Simulation summary

We ran HSE06 on W2Ru7Ni (P3m1) and found that its average volume per atom is 13.5 A^3/atom.

We ran HSE06 on monoclinic Au2 Cd1 Se3 Si1 Te1 (Cm) and found that its electron effective mass m* is 0.13 m0.

We ran GGA-PBEsol on B2 RuAl ((110) biaxial strain, ε_∥ = +1.6%, ε_⊥ = 0) and found that its calculated band gap is 0.00 eV. When unstrained RuAl (Pm-3m) is measured, the band gap is 0 eV (metallic, no gap).

We ran PBEsol+SOC on Co3AuAl4 (P3m1) and found that its magnetic moment per atom is 0.44 Bohr magnetons per atom.

When hexagonal C2 N2 Ti1 V3 (P-6m2) is calculated with PET-OMat-S (machine-learned potential), the average volume per atom is 9.3 A^3/atom.

We ran rSCAN on monoclinic Pt1 Si4 Ti3 (Pm) (-1.5% uniaxial deformation along [001]) and found that its mean density of states in a window of roughly ±0.2 eV centred on E_F is 0.577 states/eV per atom.

We ran BLYP+D3(BJ) on hexagonal ordered GaTe0.5Se0.5 (P-6m2) (remark: doubtful: it relaxed to a cell whose proportions differ from the given one's by over 8%) and found that its lowest optical phonon frequency at Γ (imaginary shown as negative) is 29.31 1/cm.

When monoclinic C1 Hf6 N5 (C2/m) (-1.6% uniaxial deformation along [010]) is calculated with GGA-PBEsol, the calculated band gap is 0.00 eV.

When rhombohedral C1 Ga1 O1 Y1 (R-3m) (at the lattice parameters of YAlCO) is calculated with HSE06, the calculated lowest direct band-gap energy E_dir is 2.596 eV.

When cubic Al1 Ca1 Ir1 Ti1 (F-43m) is calculated with HSE06, the ν_VRH is 0.329, the longitudinal wave speed c_L in a polycrystal is 5.178 km s⁻¹, the speed of sound (shear waves, polycrystal) is 2.617 km s⁻¹ and the Debye temperature from elastic constants is 342.1 K.

When monoclinic ordered BeCdSe1.5Te0.5 (C2) is calculated with GGA-PBEsol, the average volume per atom is 23.1 A^3/atom.

We ran HSE06 on simple hexagonal Si (P6/mmm) and found that its mean density of states in a window of roughly ±0.2 eV centred on E_F is 0.316 states/eV per atom and its Fermi velocity averaged over the Fermi surface is 16.67 10⁵ m/s.

We ran SevenNet-0 (machine-learned potential) on trigonal As1 Ga3 In3 N5 (P3m1) and found that its bulk modulus B is 85 GPa.

When rhombohedral Au1 F6 V1 (R-3) is calculated with r²SCAN (remark: doubtful), the harmonic average of the effective mass of holes over crystal directions is 1.482 m0.

We ran r²SCAN on tetragonal Ba1 S6 Ta4 (P4/mmm) and found that its elastic tensor component C33 is 144.3 GPa, its elastic tensor component C44 is 59.26 GPa, its ν_VRH is 0.236, its longitudinal wave speed c_L in a polycrystal is 5.016 km s⁻¹, its speed of sound (shear waves, polycrystal) is 2.947 km s⁻¹ and its Debye temperature from elastic constants is 358.9 K.

We ran SOGGA on monoclinic Bi3 Cu2 P1 Si2 (C2) (remark: doubtful: it includes the strain energy of another functional's geometry) and found that its enthalpy of formation is 0.24 eV/atom.

When Cs2H2Te (C2/c) (+2% biaxial strain in the (010) plane, other dimensions held) is calculated with DD-r2SCANH, the calculated lowest direct band-gap energy E_dir is 4.803 eV.

When tetragonal Cd1 S2 Sn4 Te3 (I4/mmm) is calculated with HSE06, the average volume per atom is 28.8 A^3/atom.

When tetragonal F4 Tl2 Zn1 (I4/mmm) is calculated with HSEsol, the calculated lowest direct band-gap energy E_dir is 4.784 eV and the median energy of optical transitions is 8.692 eV.

When monoclinic Mo1 Re1 Se5 Te1 V1 (Cm) (under +1.8% shear between [010] and [100]) is calculated with HSE06+D3, the average nearest-neighbour interatomic distance is 2.486 angstrom, the shortest Re–neighbor distance in the first coordination shell is 2.478 angstrom and the distance from rhenium to the furthest atom in its first coordination sphere is 2.488 angstrom.

When In2BP2As (Cm) is calculated with N12-SX, the calculated band gap is 0.83 eV.

When orthorhombic O2 Si1 (P2_12_12_1) (under biaxial strain of -1% in the (001) plane) is calculated with GGA-PBEsol, the lattice parameter a is 6.965 angstrom, the unit-cell parameter b is 7.064 angstrom, the lattice parameter c is 7.123 angstrom, the D_calc is 2.278 g cm⁻³, the average nearest-neighbour interatomic distance is 1.620 angstrom and the shortest O–neighbor distance in the first coordination shell is 1.620 angstrom. As measured, O2 Si1 (P212121) has a = 7.09, b = 7.22, c = 7.3 Å (diffraction, on the paper's own axes). As measured, unstrained O2 Si1 (β-tridymite, P212121) has a density of 2.239 g/cm³ (428 K).

When C2H4N2S2 (P21/c) is calculated with vdW-DF-cx, the average volume per atom is 11.5 A^3/atom.

We ran GGA-PBEsol on orthorhombic ordered Hg0.75Zn0.25Se0.75Te0.25 (Pmm2) and found that its lowest optical phonon frequency at Γ (imaginary shown as negative) is 19.66 1/cm.

When orthorhombic Pb1 Se1 Sn1 Te1 (Amm2) is calculated with HSE06, the calculated lowest direct band-gap energy E_dir is 0.751 eV.

We ran r²SCAN on Pb2MgReO6 (Fm-3m) and found that its mean density of states in a window of roughly ±0.2 eV centred on E_F is 0.378 states/eV per atom.

We ran GGA-PBEsol on FeAu8 (I4/mmm) and found that its enthalpy of formation is 0.07 eV/atom.

When orthorhombic In1 O4 V1 (Cmcm) is calculated with r²SCAN, the G_VRH is 45.20 GPa, the isotropic Young's modulus in the Voigt–Reuss–Hill (VRH) scheme is 115.7 GPa, the ν_VRH is 0.280, the longitudinal wave speed c_L in a polycrystal is 5.613 km s⁻¹ and the speed of sound (shear waves, polycrystal) is 3.104 km s⁻¹.

When tetragonal Co2 Si2 Zr1 (I4/mmm) (under biaxial strain of -1.5% in the (100) plane) is calculated with HSEsol, the calculated band gap is 0.00 eV.

We ran MS1 on tetragonal Al1 Fe1 Ge1 (I4mm) and found that its enthalpy of formation is -0.22 eV/atom.

When rhombohedral Li2 Na1 Rh3 S6 (R-3) (+1.6% uniaxial deformation along [0001]) is calculated with WC, the calculated band gap is 0.86 eV.

When trigonal Co3 Ir3 Mo4 (P3m1) is calculated with GGA-PBEsol, the enthalpy of formation is 0.09 eV/atom.